First-principles data

PBE gives CuAlO₂ in P6₃/mmc, no. 194 (same cell size and shape as ScCuO₂) (remark: without LO-TO splitting) a highest optical phonon frequency at Γ of 644 1/cm. As measured, unstrained CuAlO2 (delafossite, R-3m) has a highest zone-centre phonon of 767 cm⁻¹ (powder, Raman spectroscopy).
PBEsol+D3 gives Ga₂SeS in P6₃mc, no. 186 a cell volume per atom of 23 A^3/atom.
PET-OMat-S (machine-learned potential) predicts that GaAl4BN6 in Cm (at 3 GPa) has a cell volume per atom of 10 A^3/atom.
GW (G0W0 from PBE) predicts that 1T-HfS₂ in P-3m1, no. 164 (-0.5% biaxial strain parallel to (0001)) has a theoretical band gap E_g of 1.7 eV. In experiments on HfS2 (P-3m1), the band gap is 1.96 eV (n-type).
LAK predicts that AlFeLa₂O₆ in P4/mmm, no. 123 has a N(E) within ~0.2 eV of E_F of 0.240 states/eV per atom and a spin polarisation of the electronic states near the Fermi level of -47.80 %.
SCAN gives VLaO₃ in Pm-3m, no. 221 (remark: doubtful) a spin polarisation of the electronic states near the Fermi level of 99.99 % and a highest spin magnetic moment among all atomic sites of 1.731 μ_B. When VLaO3 (phase not stated) is measured, the ordered moment is 1.31 μB (for V, 4.2 K).
r2SCAN gives stishovite (SiO2) in P42/mnm (+2.4% uniaxial strain along [110]) a static ε_r of 12. Measurements on unstrained SiO2 (amorphous, quartz glass) find a static permittivity of 3.8.
MACE-MPA-0 (machine-learned potential) gives Pb₄Li₉ in P6₃/mmc, no. 194 a C44 of 8.41 GPa.